First-principles data

GFN1-xTB (tight binding) predicts that ordered Ge0.5Si0.5C in P-4m2 (-0.75% isotropic strain within the (001) plane) has a volume per atom of 11.7 Å^3/atom. PBE predicts that KBiS2 in R-3m has a volume per atom of 27.9 Å^3/atom. Measurements on it find a volume of 27.18 Å³/atom (293 K, diffraction). r2SCAN+rVV10 predicts that Hg2SSe in P3m1 has a volume per atom of 27.5 Å^3/atom. MACE-MPA-0+D3(BJ) (machine-learned potential) predicts that Cs2NaAuCl6 in I4/mmm has a volume per atom of 30.3 Å^3/atom. SevenNet-l3i5 (machine-learned potential) gives CoAl3 in P42/mnm a volume per atom of 15.3 Å^3/atom. PET-OMat-S (machine-learned potential) gives Pb6SSe3Te2 in Pm (under uniaxial strain of +3% in the [001] direction) a volume per atom of 31.7 Å^3/atom. PET-OMat-S+D3(BJ) (machine-learned potential) predicts that TaVO5 in I4mm (pressure: 6 GPa) has a volume per atom of 16.6 Å^3/atom. As measured, TaVO5 (Pnma) at ambient pressure has a volume of 16.19 Å³/atom (diffraction). PET-MAD-S 1.6 (machine-learned potential) predicts that ordered Ba0.5Sr0.5F2 in P4/mmm has a volume per atom of 17.9 Å^3/atom. r2SCAN+rVV10 gives YN (yttrium nitride) in P63/mmc (initially NiAs-type) a volume per atom of 14.9 Å^3/atom. Experimentally, YN (Fm-3m) has a volume of 14.50 Å³/atom (diffraction). PBEsol predicts that NiCdO4 in Imma (pressure: 3 GPa) has a volume per atom of 13.4 Å^3/atom. PET-OMat-S (machine-learned potential) predicts that TiNb in R-3m (pressure: 5 GPa) has a volume per atom of 17.5 Å^3/atom. r2SCAN+SOC gives YInF6 in P4/mmm (-0.75% isotropic strain within the (110) plane) a volume per atom of 19.0 Å^3/atom. PBEsol predicts that Mn6In2CN in P4/mmm (-1% biaxial strain in the (001) plane) has a volume per atom of 11.2 Å^3/atom. PBE gives HfSiO4 in P21/c a volume per atom of 10.2 Å^3/atom. In experiments on HfSiO4 (I41/amd), the volume is 10.73 Å³/atom (diffraction). PET-MAD-S 1.6 (machine-learned potential) predicts that gamma-molybdenum monocarbide in P-6m2 (pressure: 10 GPa) has a volume per atom of 10.0 Å^3/atom. AM05 gives MgZn4S3Se2 in R3m (under uniaxial strain of -1.2% in the [1-100] direction) a volume per atom of 21.7 Å^3/atom. PET-OMAD-S (machine-learned potential) gives GeSi2O6 in C2/c a volume per atom of 10.9 Å^3/atom. PBE+D3 predicts that Zn2SSe in P3m1 has a volume per atom of 21.2 Å^3/atom. Stillinger-Weber (force field) predicts that Hg5ZnSSe5 in Pm has a volume per atom of 26.6 Å^3/atom. LDA predicts that ordered Sn0.125Ge0.125Si0.75 in R3m has a volume per atom of 21.5 Å^3/atom. r2SCAN gives SnSiGeO6 in P1 a volume per atom of 14.4 Å^3/atom. PBE gives NaLiTa2O6 in R3 (-3% uniaxial strain along [11-20]) a volume per atom of 11.5 Å^3/atom. LDA predicts that NbSnS3Se in P3m1 has a volume per atom of 20.3 Å^3/atom. PET-OMat-S+D3(BJ) (machine-learned potential) predicts that Mg4Zn3O7 in R3m has a volume per atom of 9.6 Å^3/atom.